Rb2PO3F (Pnma): theory against experiment

### Volume
| source | value | notes |
|---|---|---|
| HSE06+D3 | 17.6 Å³/atom | calculated |
| r2SCAN meta-GGA | 18.13 Å³/atom | calculated |
| measured | 17.91 Å³/atom | 130 K, diffraction |
| measured | 18.15 Å³/atom | 290 K, diffraction |